Computed values

Task: estimate the DFT (PBEsol) result for Al4BP5 (space group I-4m2).
Answer: bulk modulus 96 GPa

When unstrained Fe (Im-3m) is measured, the band gap is 0 eV (a metal, no gap).
Task: estimate the DFT-LDA result for Fe (space group Fm-3m) (+1.5% [111] uniaxial strain).
Answer: computed energy gap 0.00 eV

Task: estimate the r2SCAN meta-GGA result for TaCu (space group Pm-3m).
Answer: density 13.64 g/cc, mean nearest-neighbor separation 2.684 Å, lattice parameter a 3.099 Å and average nearest-neighbor distance at the 8-coordinate Cu site 2.684 Å

Q: What does r²SCAN+D3(BJ) give for InGa2Al3As6 (space group P3m1) (+1.6% uniaxial strain along [11-20])?
A: The average electron effective mass is 0.16 m_e.

Task: estimate the DFT-LDA result for Li5BiO5 (space group C2/m).
Answer: average electron effective mass 0.51 m_e

Task: estimate the N12 result for In2ZnN (space group Cmcm).
Answer: electronic DOS in a window of about ±0.2 eV centered on the Fermi energy 0.216 states/eV per atom

Task: estimate the HSEsol result for WGa8 (space group I4/mmm).
Answer: computed energy gap 0.00 eV

Task: estimate the evGW@r²SCAN result for Rb2TeO2F4 (space group I4/m) (-1.5% uniaxial strain along [100]).
Answer: computed smallest direct gap 8.524 eV and median photon energy hν for optical transitions 18.81 eV

Task: estimate the HSE06+D3(BJ) result for HfSnS3Se (space group Cm).
Answer: computed energy gap 0.59 eV

Q: What does DFT (PBEsol) give for NbHfCN (space group R3m)?
A: The electronic DOS in a window of about ±0.2 eV centered on the Fermi energy is 0.324 states/eV per atom and the average vF is 6.817 10⁵ m/s.

Q: What does PBEsol+DMFT give for VFeNi4 (space group Cmmm)?
A: The computed energy gap is 0.00 eV.

Task: estimate the DFT-LDA result for SnS2 (space group R-3m).
Answer: volume per atom 21.9 Å³/atom

Q: What does DFT (PBEsol) give for MnFe3PtNi3 (space group Imm2)?
A: The electronic DOS in a window of about ±0.2 eV centered on the Fermi energy is 0.980 states/eV per atom, the spin polarization around the Fermi energy is -3.66 % and the largest on-site spin moment is 2.690 Bohr magnetons.

Task: estimate the PET-MAD-S 1.6+D3(BJ) (machine-learned potential) result for MgZnSSe (space group Pm) (-0.8% biaxial strain in the (001) plane).
Answer: volume per atom 22.1 Å³/atom

Task: estimate the r2SCAN meta-GGA result for Hf2ZrN2 (space group R3m) (at 5 GPa).
Answer: lattice parameter a 3.195 Å, cell parameter along the c axis 23.27 Å, density 11.53 g/cc, mean nearest-neighbor separation 2.255 Å, minimum first-shell distance around Zr 2.313 Å and longest Zr–neighbour distance in the first coordination sphere 2.313 Å

Task: estimate the DFT (PBEsol) result for TaPt3 (space group Fm-3m).
Answer: electronic DOS in a window of about ±0.2 eV centered on the Fermi energy 0.793 states/eV per atom and average vF 4.373 10⁵ m/s

Experimentally, unstrained BiOF (P4/nmm) has a band gap of 3.64 eV.
Q: What does DD-RSH-CAM give for BiOF (space group R-3m) (using the HoOF cell parameters)?
A: The computed energy gap is 4.75 eV.

Q: What does HSE06+BSE give for AlBiO3 (space group C2/m)?
A: The R at 589 nm is 17.20 % and the 589 nm refractive index is 2.417.

Task: estimate the SOGGA result for As2Te5 (space group C2/m) ((100) plane strained biaxially by +2%, remaining dimensions unchanged).
Answer: computed energy gap 0.00 eV

Task: estimate the HSE06 hybrid DFT result for Sc3FeS6 (space group R-3) (ferromagnetic configuration).
Answer: total magnetic moment per atom 0.10 μB/atom

Task: estimate the DFT (PBEsol) result for SrCaP4 (space group C2) (at 3 GPa).
Answer: volume per atom 20.2 Å³/atom

Task: estimate the DFT (PBEsol) result for Zr2NbSi2 (space group P4/mbm) (-3.6% [110] uniaxial strain).
Answer: electronic DOS in a window of about ±0.2 eV centered on the Fermi energy 0.420 states/eV per atom, E_strained − E_unstrained 20.59 meV per atom and uniaxial stress (+ tensile, − compressive) -10.33 GPa

Task: estimate the DFT (PBEsol) result for MnZn2 (space group Pmn21).
Answer: density 7.807 g/cc, mean nearest-neighbor separation 2.590 Å, lattice parameter a 3.719 Å, length of lattice vector b 5.366 Å, cell parameter along the c axis 7.917 Å and average nearest-neighbor distance at the 12-coordinate Zn site 2.653 Å

Task: estimate the rVV10 result for CH4N2O (space group P21212) (at 1 GPa) (remark: doubtful).
Answer: average electron effective mass 1.03 m_e